Computed values

compound	space group	case	method	result	measured
NiAs-type nickel bismuthide	P63/mmc	-	PBEsol	lattice constant a 4.105 Å; lattice constant c 5.169 Å; density 11.78 g/cm³; mean distance to the nearest neighbour 2.642 Å; shortest distance between two atoms 2.585 Å	a = 4.07, c = 5.33 Å (anti-NiAs type, 298 K)
monoclinic chromium phosphorus tetrasulfide	C2/m	2D slab, 1L	HSE06	calculated band gap 2.20 eV	bulk CrPS4 (C2/m): optical gap 1.4 eV (optical absorption edge)
trigonal Cd3SeTe2(11-20)	P3m1	4.6 Å slab	PBE	ionization potential 5.53 eV	-
α-cristobalite silicon(IV) oxide	-	-	r2SCAN	volume 14.4 Å³ per atom	volume 14.40 Å³/atom (338 K, diffraction)
tetragonal YB2C2(101)	P4/mbm	10.2 Å slab	PBEsol	surface energy 2.12 J/m²	-
trigonal ordered Mg0.5Zn0.5O(11-20)	P3m1	4.9 Å slab	HSE06@PBE	electron affinity 3.14 eV	-
rhombohedral ordered InP0.5As0.5(11-20)	R3m	8.5 Å slab	PET-OMAD-S+D3(BJ) (machine-learned potential)	surface energy 0.84 J/m²	-
tetragonal Nb4PbCaBa2O12	I4/mmm	-	PBEsol	calculated band gap 0.00 eV	-